At the MEAM (force field) level, monoclinic Cu3Ni2 (C2/m) (remark: without LO-TO splitting) shows a top zone-centre optical mode of 258 cm^-1.
According to MACE-MPA-0 (machine-learned potential), monoclinic CoGeNiSi (P2_1/m) (remark: without LO-TO splitting) has a top zone-centre optical mode of 356 cm^-1.
At the bond-order (force field) level, rhombohedral Cd5SeTe4 (R3m) (remark: without LO-TO splitting) shows a top zone-centre optical mode of 208 cm^-1.
According to MACE-MPA-0 (machine-learned potential), orthorhombic Co2FeP2W (Pmn2_1) (remark: without LO-TO splitting) has a top zone-centre optical mode of 417 cm^-1.
According to PBEsol, Ni2CuZn3 (P4/mmm) (remark: without LO-TO splitting) has a top zone-centre optical mode of 261 cm^-1.
According to SevenNet-l3i5 (machine-learned potential), monoclinic GeSi3TiZr (C2) (remark: without LO-TO splitting) has a top zone-centre optical mode of 395 cm^-1.
At the PBEsol level, monoclinic AuCu3Sn4 (C2/m) (remark: without LO-TO splitting) shows a top zone-centre optical mode of 225 cm^-1.
At the PBE level, tetragonal C3HfNbTa (I4mm) (remark: without LO-TO splitting) shows a top zone-centre optical mode of 631 cm^-1.
At the PET-OMat-S (machine-learned potential) level, TaRuNiAl (P4mm) (remark: without LO-TO splitting) shows a top zone-centre optical mode of 325 cm^-1.
At the SevenNet-l3i5+D3(BJ) (machine-learned potential) level, monoclinic OSb2Te2 (C2/m) (remark: without LO-TO splitting) shows a top zone-centre optical mode of 520 cm^-1.
At the PET-OMAD-S (machine-learned potential) level, orthorhombic AuNaPb (Fmmm) (remark: without LO-TO splitting) shows a top zone-centre optical mode of 161 cm^-1.
According to PBE+D3(BJ), rhombohedral SSb2SeTe (R3m) (remark: without LO-TO splitting) has a top zone-centre optical mode of 232 cm^-1.
According to PBE, monoclinic MgO3Ti (C2/m) (remark: without LO-TO splitting) has a top zone-centre optical mode of 760 cm^-1. Experimentally, MgO3Ti (R-3) has a highest zone-centre phonon of 714 cm⁻¹ (powder, 293 K, Raman spectroscopy).
According to PET-MAD-S 1.6 (machine-learned potential), orthorhombic IrSi2Ti (Pmn2_1) (remark: without LO-TO splitting) has a top zone-centre optical mode of 399 cm^-1.
According to PET-OMAD-S (machine-learned potential), trigonal Cd2HgSeTe2 (P3m1) (remark: without LO-TO splitting) has a top zone-centre optical mode of 165 cm^-1.
According to PET-OMat-S (machine-learned potential), tetragonal NiPdSi2 (P4mm) (remark: without LO-TO splitting) has a top zone-centre optical mode of 374 cm^-1.
According to MACE-MPA-0 (machine-learned potential), FePd (P63/mmc) (remark: without LO-TO splitting) has a top zone-centre optical mode of 226 cm^-1.
At the PET-OMAD-S+D3(BJ) (machine-learned potential) level, monoclinic Pt2S6Sn (C2/m) (remark: doubtful: it relaxed to a cell whose proportions differ from the given one's by over 8%; without LO-TO splitting) shows a top zone-centre optical mode of 344 cm^-1.
According to PET-OMat-S (machine-learned potential), monoclinic AgAuNb2Sc2 (Cm) (remark: without LO-TO splitting) has a top zone-centre optical mode of 269 cm^-1.
At the PET-OMat-S (machine-learned potential) level, rhombohedral C2NbSi (R3m) (remark: without LO-TO splitting) shows a top zone-centre optical mode of 702 cm^-1.
According to PBE+D3(BJ), orthorhombic S3TeW2 (Pmn2_1) (remark: without LO-TO splitting) has a top zone-centre optical mode of 412 cm^-1.
According to PET-MAD-S 1.6 (machine-learned potential), Cd4ZnTe5 (Imm2) (remark: without LO-TO splitting) has a top zone-centre optical mode of 173 cm^-1.
According to PBE, trigonal Hg2S3SeZn2 (P3m1) (remark: without LO-TO splitting) has a top zone-centre optical mode of 305 cm^-1.
According to PET-OMat-S (machine-learned potential), In4GaP2As3 (R3m) (remark: without LO-TO splitting) has a top zone-centre optical mode of 310 cm^-1.
At the PBEsol level, monoclinic AuCoSb4 (P2/m) (remark: without LO-TO splitting) shows a top zone-centre optical mode of 268 cm^-1.
According to optB88-vdW, monoclinic S4SnZr (P2/m) (remark: without LO-TO splitting) has a top zone-centre optical mode of 317 cm^-1.
According to PET-MAD-S 1.6 (machine-learned potential), orthorhombic HfN5Ti2V2 (Immm) (remark: without LO-TO splitting) has a top zone-centre optical mode of 611 cm^-1.
According to PBEsol, orthorhombic NbO8Ti2W (Immm) (remark: without LO-TO splitting) has a top zone-centre optical mode of 682 cm^-1.
At the PET-MAD-S 1.6 (machine-learned potential) level, tetragonal InN2Sc (P4/mmm) (remark: without LO-TO splitting) shows a top zone-centre optical mode of 518 cm^-1.
According to PBE, monoclinic In2Ni3Sb2 (Cm) (remark: without LO-TO splitting) has a top zone-centre optical mode of 228 cm^-1.
At the PET-OMat-S (machine-learned potential) level, orthorhombic Fe2NiPt (Pmmm) (remark: without LO-TO splitting) shows a top zone-centre optical mode of 242 cm^-1.
At the PET-OMAD-S (machine-learned potential) level, tetragonal Al4CuRh (I422) (remark: without LO-TO splitting) shows a top zone-centre optical mode of 345 cm^-1.